Calculated properties

DFT-PBEsol predicts that La2AgIn3 [Cm] has a density of states within about 0.2 eV of the Fermi level of 0.732 states/eV per atom, a shear modulus (Hill average) of 34.36 GPa, a Young's modulus (Hill average) of 87.19 GPa, a Drude plasma energy (mean over directions) of 2.549 eV, a resistivity times mean free path, ρλ (mean over directions) of 26.20 10⁻¹⁶ Ω m² and a Poisson's ratio (Hill average) of 0.269.

r2SCAN+D3(BJ) predicts that CsKAuBi [Ama2] has a static permittivity of 12.4.

DFT-PBEsol predicts that Zn2SnGeN4 [I-4] (uniaxially strained by -1% along [001]) has a volume of 12.3 Å³/atom.

DFT (LDA) gives Cd3MgSe4 [I-42m] an energy of formation of -0.69 eV/atom.

DFT-PBEsol gives LaPt2Al2B [P4/mmm] a density of states within about 0.2 eV of the Fermi level of 0.578 states/eV per atom, a Drude plasma energy (mean over directions) of 4.516 eV, a Drude plasma energy (in the basal plane) of 5.080 eV, a Drude plasma energy (along c) of 3.091 eV, a resistivity times mean free path, ρλ (mean over directions) of 12.75 10⁻¹⁶ Ω m² and a resistivity times mean free path, ρλ (in the basal plane) of 10.39 10⁻¹⁶ Ω m².

r2SCAN+rVV10 predicts that CoPt3O6 [Cmmm] (4 GPa) (remark: not the ground state) has a largest spin moment on one atom of 2.655 μB.

DFT-PBEsol predicts that Zr3Co6AlIn2 [Immm] has a density of states within about 0.4 eV of the Fermi level of 0.622 states/eV per atom, a spin polarisation near the Fermi level of 28.02 %, a shear modulus (Hill average) of 81.58 GPa, a Young's modulus (Hill average) of 211.1 GPa, a highest zone-centre vibration of the computed cell of 312.7 cm⁻¹ and a largest spin moment on one atom of 0.608 μB.

DFT-PBEsol gives YScInN3 [Imm2] (under biaxial strain of -1% in the (001) plane) an energy relative to the unstrained cell of 3.159 meV/atom and a mean in-plane stress, positive in tension of -3.960 GPa.

DFT-r2SCAN predicts that In2SiS [R-3m] has a lattice constant a of 3.880 Å, a lattice constant c of 20.07 Å, a density of 5.517 g/cm³ and a mean distance to the nearest neighbour of 2.778 Å.

DFT-HSE06 predicts that Mn2C [I4/mcm] (remark: doubtful: it relaxed to a cell whose proportions differ from the given one's by over 8%) has a net moment of 2.27 μB/atom.

DFT (LDA) gives BaS3 [P-42_1m] (under biaxial strain of +1% in the (001) plane) a theoretical smallest direct gap of 1.220 eV. Experimentally, BaS3 (P-421m) has an optical gap of 2.6 eV (give or take 0.1, at room temperature, from a Tauc plot of transmittance, on a polycrystalline film).

PET-OMat-S (machine-learned potential) predicts that La2CuSiAl6 [P4mm] has a lowest optical phonon at the zone centre (negative if imaginary) of 70.06 cm⁻¹.

PET-OMAD-S (machine-learned potential) gives Sn2Si3 [R-3m] a mean lattice thermal conductivity at 300 K of 20.29 W/(m K), a lattice thermal conductivity across the c axis at 300 K of 23.90 W/(m K), a lattice thermal conductivity along the c axis at 300 K of 13.07 W/(m K) and a mean lattice thermal conductivity at 300 K with a single isotope of each element of 21.99 W/(m K).

rVV10 predicts that In2Te5 [C2/m] (remark: doubtful) has a hole mass (harmonic mean over directions) of 0.512 m_e.

DFT-r2SCAN gives PbSnO3 [R-3] (remark: doubtful) a density of 7.228 g/cm³ and a lattice constant c of 20.05 Å. In the lab, PbSnO3 (phase not stated) shows a density of 8.1 g/cm³.

PET-OMAD-S (machine-learned potential) gives TiNb3 [Fm-3m] a shear modulus (Hill average) of 17.60 GPa, a Young's modulus (Hill average) of 50.55 GPa, an elastic constant C11 of 167.2 GPa, an elastic constant C12 of 115.5 GPa, an elastic constant C44 of 13.55 GPa and a Poisson's ratio (Hill average) of 0.436. Measurements on Ti0.25Nb0.75 (alloy, Im-3m) find a Young's modulus of 104 GPa (298 K, dynamic impact).

WC predicts that In2GaSb3 [Cmc2_1] has a theoretical band gap of 0.00 eV.

SevenNet-0 (machine-learned potential) predicts that Cu2InO4 [I41/a] has a lowest optical phonon at the zone centre (negative if imaginary) of 106.4 cm⁻¹.

PBEsol+DMFT predicts that CuSeO3 [P-1] (6 GPa) (remark: not the ground state) has a largest lasting moment of a d shell in the paramagnet of 0.918 μB and a largest instantaneous moment of a d shell of 0.969 μB.

DFT (LDA) predicts that hexagonal Y2O3 [P-3m1] (uniaxially strained by +2.25% along [1-100]) has an energy relative to the unstrained cell of 1.817 meV/atom and a uniaxial stress, positive in tension of 2.002 GPa.

mBEEF predicts that TiNbRu [I4mm] has a volume of 15.6 Å³/atom.

rMS-RPBEl predicts that WMoPt2 [I4/mmm] has a density of states within about 0.2 eV of the Fermi level of 0.722 states/eV per atom and a mean Fermi velocity of 3.950 10⁵ m/s.

DFT-HSE06 predicts that Ru2Si3 [I4/mmm] (remark: without LO-TO splitting) has a top optical phonon of 441 cm-1.

DFT-HSE06 gives Ti3Rh [Pm-3n] a volume of 15.5 Å³/atom.

DFT-HSE06 gives ZnS [P6_3mc] (5 GPa) a theoretical band gap of 3.68 eV. When ZnS (zincblende, F-43m) at ambient pressure is measured, the band gap is 3.8 eV (direct).

AM05 predicts that Lu3ZrO [Pm-3m] has a density of states within about 0.2 eV of the Fermi level of 1.287 states/eV per atom.

vdW-DF-C09 gives rutile VO2 [P42/mnm] (on the lattice of CrO2) a net moment of 0.33 μB/atom.

HSEsol predicts that CaLaAuGa [F-43m] (remark: without LO-TO splitting) has a top optical phonon of 178 cm-1.

HISS gives phi-AgIn2 (-4.5% biaxial strain in (110), no Poisson relaxation) a lowest optical phonon at the zone centre (negative if imaginary) of 58.23 cm⁻¹.

optB88-vdW gives CdO [F-43m] a volume of 17.0 Å³/atom. Experiment gives CdO (Fm-3m) a volume of 12.94 Å³/atom (diffraction).

DFT-PBEsol gives Ir4Cd4AlB [C2/m] a bulk modulus of 161 GPa.

DFT-r2SCAN predicts that SbRh3 [Pm-3m] (under biaxial strain of +1.2% in the (001) plane) has a density of states within about 0.2 eV of the Fermi level of 0.480 states/eV per atom, a mean Fermi velocity of 3.644 10⁵ m/s, an energy relative to the unstrained cell of 4.638 meV/atom and a mean in-plane stress, positive in tension of 4.007 GPa.